First-principles data

Ba3SrO4 in Pm-3m, +1.5% shear strain between [110] and [001]
functional: PBE
energy relative to the unstrained cell: 0.577 meV/atom
shear stress: 0.590 GPa

Zr2LaKO6 in Amm2, orthorhombic
functional: PBE
density: 5.223 g/cm³
mean distance to the nearest neighbour: 2.195 Å
lattice constant a: 8.380 Å
lattice constant b: 5.855 Å
lattice constant c: 5.915 Å
mean distance from the Zr site to its 6 nearest neighbours: 2.101 Å

Sn4Cu in Ccce, orthorhombic, (001) in-plane biaxial strain of -1%
functional: CHGNet 0.3.0 (machine-learned potential)
volume: 25 Å³/atom

hexagonal Sb2Te in P-3m1
functional: PBE+D3(BJ)
lattice constant a: 4.307 Å
lattice constant c: 17.21 Å
density: 6.688 g/cm³
mean distance to the nearest neighbour: 2.992 Å
shortest distance from Te to its first shell of neighbours: 3.014 Å
longest distance from Te to its first shell of neighbours: 3.397 Å
observed: a = 4.272, c = 17.633 Å

BSb, ultrathin sheet
functional: HSE06
calculated band gap: 0.6 eV

HfSSe in P3m1, trigonal, +2% biaxial strain in (0001), no Poisson relaxation
functional: LDA
calculated band gap: 0.6 eV

ZnGePAs in I2_12_12_1, orthorhombic, -2% uniaxial deformation along [010]
functional: rev-vdW-DF2
calculated band gap: 0.4 eV

ZnGeO3 in R3m, rhombohedral
functional: vdW-DF-C09
volume: 11 Å³/atom

NbPb2AlO6 in Pmm2, orthorhombic
functional: SevenNet-l3i5 (machine-learned potential)
volume: 13 Å³/atom

vacancy-ordered double perovskite SnCs2Cl6 in Fm-3m, cubic, (001) in-plane biaxial strain of +1%
functional: PBE
lowest optical phonon at the zone centre (negative if imaginary): 35.39 cm⁻¹
mean electronic relative permittivity: 2.681
long-wavelength refractive index (mean over directions): 1.637
observed: unstrained SnCs2Cl6 (Fm-3m): refractive index = 1.672 (powder, at 589 nm, grain immersion in white light)

InLiS2 in R3m, rhombohedral
functional: PBE
calculated smallest direct gap: 0.685 eV
observed: InLiS2 (orthorhombic wurtzite-type (beta-NaFeO2 type), Pna21): band gap = 3.72 eV (single crystal, 80 K, optical absorption edge)

AlScO3 in R3c, rhombohedral, +3.6% uniaxial deformation along [11-20]
functional: PBE
volume: 10 Å³/atom
observed: unstrained AlScO3 (Pnma): volume = 9.30 Å³/atom (283 K, diffraction)

MoTa2N3 in P3, trigonal
functional: r2SCAN
density: 12.31 g/cm³
mean distance to the nearest neighbour: 2.063 Å
lattice constant a: 5.187 Å
lattice constant c: 5.788 Å
mean distance from the Mo site to its first shell of neighbours: 2.110 Å

GeSe, sheet, +6% biaxial strain in its plane
functional: SevenNet-0 (machine-learned potential)
energy relative to the unstrained cell: 31.80 meV/atom
mean in-plane stress, positive in tension: 1.715 N/m

AuInSb2 in P-4m2, tetragonal
functional: SevenNet-l3i5 (machine-learned potential)
volume: 34 Å³/atom

GaInAs2 in P3m1, trigonal
functional: HSE06
calculated band gap: 0.5 eV
observed: Ga0.5In0.5As (alloy, F-43m): band gap = 0.72 eV (polycrystal, 300 K, direct, n = 5e16 to 2.5e18 cm-3, photoconductivity)